InNd4S9Sb (P43212) by BLYP (remark: 4f levels left out) -> computed Eg (direct) 2.24 eV
Na2In2GeS6 (Cc) by BLYP -> computed Eg (direct) 1.91 eV [lab value: band gap 3.17 eV (powder, 298 K, UV-vis diffuse reflectance)]
α-MgH2 (P42/mnm), on the r2SCAN structure by GLLB-SC -> computed Eg (direct) 8.05 eV
EuMg2Sb2 (P-3m1) by r2SCAN+D4 -> computed Eg (direct) 0.28 eV
AsRb3S11Ta2 (Cc) by PBE0 -> computed Eg (direct) 3.64 eV [lab value: optical gap 2.21 eV (powder, electronic absorption spectroscopy)]
1:2 ordered perovskite Ba3MgO9Ta2, structure relaxed at the r²SCAN level by DD-RSH-CAM with spin-orbit coupling -> computed Eg (direct) 6.18 eV
vacancy-ordered double perovskite Cs2I6Te, r2SCAN+rVV10 optimized structure by PBEsol-1/2 -> computed Eg (direct) 2.33 eV
CoP2 (P21/c) by vdW-DF3-opt2 -> computed Eg (direct) 0.47 eV [lab value: band gap 0.34 eV (powder, temperature dependence of resistivity)]
SrFe12O19 (P63/mmc) by B3LYP -> computed Eg (direct) 3.10 eV [lab value: smallest direct gap 1.7 eV]
Nb2NiO6 (Pbcn) by HSE06+D3 (remark: D3 may have made this false) -> computed Eg (direct) 4.51 eV [lab value: band gap 2.2 eV (columbite-type orthorhombic)]
Cl4Cs2Hg (Pnma) by revTPSS -> computed Eg (direct) 3.29 eV
demicheleite-(Br) (BiBrS) (Pnma) by HSEsol -> computed Eg (direct) 2.75 eV [lab value: BiBrS (Pnma): smallest direct gap 2.25 eV (nanostructure, optical absorption)]